Benchmark for MgAuGa (P-62m)

### Lattice constant c
| source | value | notes |
|---|---|---|
| lab | 3.374 Å | 296 K, X-ray diffraction |
| PBEsol | 3.05 Å | calculated |
| r2SCAN | 3.386 Å | calculated |

### Volume
| source | value | notes |
|---|---|---|
| lab | 17.62 Å³/atom | 296 K, diffraction |
| r2SCAN+rVV10 | 17.45 Å³/atom | calculated |
| PBE | 18.35 Å³/atom | calculated |
| SevenNet-0 (machine-learned potential) | 18.06 Å³/atom | calculated |
| PBEsol | 17.41 Å³/atom | calculated |
| r2SCAN | 17.68 Å³/atom | calculated |

### Lattice constant a
| source | value | notes |
|---|---|---|
| lab | 7.368 Å | 296 K, diffraction |
| r2SCAN | 7.356 Å | calculated |
| PBEsol | 7.385 Å | calculated |